DFT results

According to rev-vdW-DF2, a 2D form of CdCl2-type CoCl$_2$ (space group R-3m) (4-layer slab) has a CBM depth below vacuum of 6.3 eV.
According to r2SCAN, a 2D form of InI has a CBM depth below vacuum of 2.6 eV.
According to HSE06@PBE, a 2D form of 3R-MoS$_2$ (2-layer slab) (remark: doubtful) has a CBM depth below vacuum of 3.8 eV. When MoS2 (P63/mmc) is measured, the electron affinity is 4 eV.
According to PBE, a (11-20) film of CdZn3S4 (about 8 Å thick (on the ordered crystal's own axes), with O for the outermost S) has a CBM depth below vacuum of 4.0 eV.
At the PBE level, a (11-20)-oriented surface of ordered In$_{0.5}$Al$_{0.5}$As$_{0.5}$P$_{0.5}$ (space group P3m1) (thickness t = 4.1 Å) shows a CBM depth below vacuum of 3.6 eV.
According to HSE06, a (100)-oriented surface of Al$_3$PAs$_2$ (space group I-4m2) (thickness t = 5.9 Å) has a CBM depth below vacuum of 5.0 eV.
At the PBEsol level, the (11-20) surface of In3Ga2P2As3 (space group R3m) (4.1 Å film) shows a CBM depth below vacuum of 3.7 eV.
At the HSE06@PBE level, a (11-20)-oriented surface of hexagonal ZnS (thickness t = 7.6 Å) shows a CBM depth below vacuum of 3.1 eV. As measured, ZnS (zincblende, F-43m) has an electron affinity of 3.9 eV.
At the revPBE+D3 level, a 2D form of ordered Cd$_{0.5}$Mg$_{0.5}$Cl$_2$ shows a CBM depth below vacuum of 3.6 eV.
At the PBEsol level, the (110) surface of SnSiO4 (space group C2221) (10.2 Å film) shows a CBM depth below vacuum of 5.9 eV.
According to HSE06@PBE, a (0001)-oriented slab of Si$_3$N$_4$ (t ≈ 7 Å, outermost N atoms replaced with As) has a CBM depth below vacuum of 3.9 eV.
At the PBEsol+D3(BJ) level, a (010)-oriented surface of In$_2$GaAl$_3$P$_3$As$_3$ (space group Cm) (thickness t = 12.1 Å) shows a CBM depth below vacuum of 4.1 eV.
At the r2SCAN level, a (001)-oriented surface of rutile MgF$_2$ (thickness t = 13.7 Å) shows a CBM depth below vacuum of 1.3 eV.
According to HSE06@PBE, a sheet of beta-InSe (space group P63/mmc) (1 layer) has a CBM depth below vacuum of 4.1 eV. Experimentally, InSe (layered, R3m) has an electron affinity of 4.45 eV (few layers).
According to PBE, a (100)-oriented surface of ordered Hf$_{0.5}$Zr$_{0.5}$Se$_2$ (space group I-4m2) (thickness t = 10.5 Å) has a CBM depth below vacuum of 5.2 eV.
According to PBE, the (100) surface of TiSnAs2Te2 (space group Imm2) (3.6 Å film) has a CBM depth below vacuum of 4.3 eV.